Formula & Space group & Method & ε(0) & experiment \\
\hline
V$_{2}$Te$_{2}$O$_{9}$ & No. 43 & HSE06 & 16.4 & - \\
Na$_{2}$Ti$_{12}$O$_{25}$ & No. 1 & HSE06 & 30.9 & - \\
Mg2CdS3 & Fdd2 & r2SCAN & 7.1 & - \\
yavapaiite-type BaGe(PO$_{4}$)$_{2}$ & No. 12 & HSE06 & 9.1 & - \\
CdZn$_{2}$Te$_{3}$ & No. 9 & HSEsol & 10.0 & - \\
α-rhodium(III) oxide & - & PBEsol & 20.9 & - \\
YAM (YAM) & - & r²SCAN0 & 12.6 & - \\
SrZn$_{2}$O$_{3}$ & No. 71 & r²SCANh & 20.4 & - \\
Mn2TiO4 & Imma & r²SCAN+U, with HSE06's ε∞ & 98.1 & - \\
orthoenstatite-type magnesium metagermanate & - & HSE06 & 7.7 & static permittivity = 6.8 (polycrystal, microwave dielectric measurement) \\
Gd$_{3}$ScO$_{6}$ & No. 36 & r²SCAN+rVV10, with HSE06's ε∞ & 16.2 & - \\
marcasite lithium superoxide & No. 58 & r²SCAN, with HSE06's ε∞ & 6.7 & - \\
Ag$_{2}$InGaO$_{4}$ & No. 12 & r²SCANh & 9.4 & - \\
LiBiF$_{4}$ & No. 88 & PBE0 & 23.3 & - \\
β-europium orthosilicate & - & r²SCAN, with HSE06's ε∞ & 13.2 & - \\
beta-magnesium arsenide & No. 164 & r²SCANh & 21.7 & - \\